Computed values

crystal	symmetry	system	theory	remark	atomic volume [Å3/atom]	observed
SnSiO4	P21	at 6 GPa	PBE	-	12.1	-
Ge2Si	C2/m, #12	+0.5% biaxial strain parallel to (010)	PET-OMAD-S (machine-learned potential)	-	21.9	-
Mg5Zn3S8	R3m, #160	under 2.5 GPa pressure	PBE	-	17.0	-
AgIn2Sn	R3m, #160	-	PBEsol	-	24.8	-
Cs2SrPbCl6	P4/mmm, #123	-	PBEsol+D3	-	34.8	-
TiC	P-6m2, #187	-	PBE	-	10.8	TiC (Fm-3m): volume = 10.13 Å³/atom (diffraction)
ScV	R-3m, #166	-	PBEsol	doubtful	17.3	-
MnCoF4	Cmmm, #65	-	MACE-MPA-0 (machine-learned potential)	-	13.3	-
wurtzite InAs	P63mc	+2% biaxial strain in the (0001) plane	PBE	-	30.5	unstrained InAs (F-43m): volume = 27.79 Å³/atom (diffraction)
MgZnTe2	P-4m2, #115	-	PET-OMAD-S (machine-learned potential)	-	30.6	-
hcp Mg	-	-	EAM (force field)	-	22.8	volume = 23.79 Å³/atom (diffraction)
Cu2ZnSnSe4	I-42m, #121	-	PET-MAD-S 1.6 (machine-learned potential)	-	23.2	volume = 22.93 Å³/atom (diffraction)
SnPbSi6	R3m, #160	-1.5% biaxial strain parallel to (0001)	GFN1-xTB (tight binding)	-	24.1	-
AuAg2Pd2	Aea2	-	PBEsol	-	17.5	-
In2Ga4AlP7	Imm2, #44	-	PET-OMat-S+D3(BJ) (machine-learned potential)	-	21.6	-
PdNi3In2	P-6m2, #187	-1% biaxial strain parallel to (0001)	PET-OMat-S (machine-learned potential)	-	16.4	-